DFT results

[HSE06] MgSn2WO6 (space group R3) (remark: doubtful; without LO-TO splitting): maximum zone-center phonon frequency (no LO-TO splitting) = 840 cm⁻¹
[MACE-MPA-0 (machine-learned potential)] BeMgSe2 (space group P-4m2) (remark: without LO-TO splitting): maximum zone-center phonon frequency (no LO-TO splitting) = 486 cm⁻¹
[PET-OMat-S (machine-learned potential)] Ni3PtAl4 (space group Pmmm, No. 47), using the Ru3PtAl4 cell parameters (remark: without LO-TO splitting): maximum zone-center phonon frequency (no LO-TO splitting) = 299 cm⁻¹
[HSEsol] barium fluorotitanate (BaTiF6) (space group Fm-3m, No. 225) (remark: without LO-TO splitting): maximum zone-center phonon frequency (no LO-TO splitting) = 651 cm⁻¹
[PET-OMAD-S (machine-learned potential)] GaAlPBi (space group P-4m2, No. 115) (remark: without LO-TO splitting): maximum zone-center phonon frequency (no LO-TO splitting) = 371 cm⁻¹
[PBEsol] disodium peroxide (NaO) (space group P63/mmc, No. 194) (remark: without LO-TO splitting): maximum zone-center phonon frequency (no LO-TO splitting) = 783 cm⁻¹ [experiment: NaO (P-62m): highest zone-centre phonon 794 cm⁻¹ (powder, Raman)]
[PBEsol] HgBe3S2Se2 (space group Pmm2, No. 25) (remark: without LO-TO splitting): maximum zone-center phonon frequency (no LO-TO splitting) = 594 cm⁻¹
[rVV10] Ti2Sn3S4Se6 (space group P3m1), on the lattice of Hf2Sn3S4Se6 (remark: without LO-TO splitting): maximum zone-center phonon frequency (no LO-TO splitting) = 304 cm⁻¹
[r²SCAN] Cs3RbBr4 (space group Cmmm, No. 65) (remark: without LO-TO splitting): maximum zone-center phonon frequency (no LO-TO splitting) = 88 cm⁻¹
[r²SCAN] BaPb2F6 (space group Immm, No. 71), at 7.5 gigapascals (remark: without LO-TO splitting): maximum zone-center phonon frequency (no LO-TO splitting) = 352 cm⁻¹
[r²SCAN] CsPbO6I (space group P312, No. 149), at 5 gigapascals (remark: without LO-TO splitting): maximum zone-center phonon frequency (no LO-TO splitting) = 697 cm⁻¹
[PET-OMAD-S (machine-learned potential)] Ca4TeSeF4 (space group Cmmm, No. 65), +3% (001) biaxial strain (remark: without LO-TO splitting): maximum zone-center phonon frequency (no LO-TO splitting) = 376 cm⁻¹
[PBEsol] VPt5 (space group Cmmm, No. 65) (remark: without LO-TO splitting): maximum zone-center phonon frequency (no LO-TO splitting) = 220 cm⁻¹
[PBEsol] CdSnZn2Te4 (space group C2/m, No. 12), (010) biaxial strain, ε∥ = +3%, ε⊥ = 0 (remark: without LO-TO splitting): maximum zone-center phonon frequency (no LO-TO splitting) = 134 cm⁻¹
[BEEF-vdW] YCu3Al2 (space group P6/mmm, No. 191) (remark: without LO-TO splitting): maximum zone-center phonon frequency (no LO-TO splitting) = 341 cm⁻¹
[PET-MAD-S 1.6 (machine-learned potential)] In3Al2P2Sb3 (space group R3m, No. 160), using the Ga3Al2P2Sb3 cell parameters (remark: without LO-TO splitting): maximum zone-center phonon frequency (no LO-TO splitting) = 471 cm⁻¹
[PBEsol] Sc3N2 (space group P-3m1), +1% biaxial strain in the (0001) plane (remark: without LO-TO splitting): maximum zone-center phonon frequency (no LO-TO splitting) = 531 cm⁻¹
[MACE-MPA-0+D3(BJ) (machine-learned potential)] In2Se2S (space group Cm, No. 8) (remark: without LO-TO splitting): maximum zone-center phonon frequency (no LO-TO splitting) = 294 cm⁻¹
[PBEsol] CuYTe2 (space group I-42d, No. 122) (remark: without LO-TO splitting): maximum zone-center phonon frequency (no LO-TO splitting) = 181 cm⁻¹
[r²SCAN] InAlBi2 (space group I-42d), on the lattice of InGaBi2 (remark: without LO-TO splitting): maximum zone-center phonon frequency (no LO-TO splitting) = 284 cm⁻¹
[r²SCAN] Ca2SSe (space group P4/mmm, No. 123) (remark: without LO-TO splitting): maximum zone-center phonon frequency (no LO-TO splitting) = 222 cm⁻¹
[r²SCAN] KSnS3 (space group P-1) (remark: without LO-TO splitting): maximum zone-center phonon frequency (no LO-TO splitting) = 469 cm⁻¹
[r²SCAN] Ru2Cu (space group P-6m2, No. 187) (remark: without LO-TO splitting): maximum zone-center phonon frequency (no LO-TO splitting) = 281 cm⁻¹
[GFN1-xTB (tight binding)] Ge3Si7 (space group I-4m2, No. 119) (remark: without LO-TO splitting): maximum zone-center phonon frequency (no LO-TO splitting) = 438 cm⁻¹ [experiment: Ge3Si7 (alloy, Fd-3m): highest zone-centre phonon 499 cm⁻¹ (film, Raman)]
[r²SCAN] KAgC2 (space group P4/mmm, No. 123) (remark: without LO-TO splitting): maximum zone-center phonon frequency (no LO-TO splitting) = 2014 cm⁻¹ [experiment: highest zone-centre phonon 1963 cm⁻¹ (Raman)]
[r²SCAN+D3(BJ)] Hf2ZrSSe5 (space group P3m1, No. 156) (remark: without LO-TO splitting): maximum zone-center phonon frequency (no LO-TO splitting) = 304 cm⁻¹
[r²SCAN] BaCaSnBi (space group Pmmm) (remark: without LO-TO splitting): maximum zone-center phonon frequency (no LO-TO splitting) = 136 cm⁻¹
[r²SCAN+D3(BJ)] SeP2O6F2 (space group P-3, No. 147) (remark: without LO-TO splitting): maximum zone-center phonon frequency (no LO-TO splitting) = 1066 cm⁻¹
[r²SCAN] In2Ga2AsP2Sb (space group P2, No. 3), -1% (100) biaxial strain (remark: without LO-TO splitting): maximum zone-center phonon frequency (no LO-TO splitting) = 317 cm⁻¹
[HSE06] Pb3SnSTe3 (space group R3m, No. 160), under uniaxial strain of +2% in the [0001] direction, other dimensions fixed (remark: without LO-TO splitting): maximum zone-center phonon frequency (no LO-TO splitting) = 184 cm⁻¹
[r²SCAN+D3(BJ)] ceria (ceric oxide) (remark: without LO-TO splitting): maximum zone-center phonon frequency (no LO-TO splitting) = 440 cm⁻¹ [experiment: highest zone-centre phonon 462 cm⁻¹ (cubic fluorite, powder, Raman spectroscopy)]
[PBEsol] Mg2GeSe4 (space group Fd-3m, No. 227) (remark: without LO-TO splitting): maximum zone-center phonon frequency (no LO-TO splitting) = 307 cm⁻¹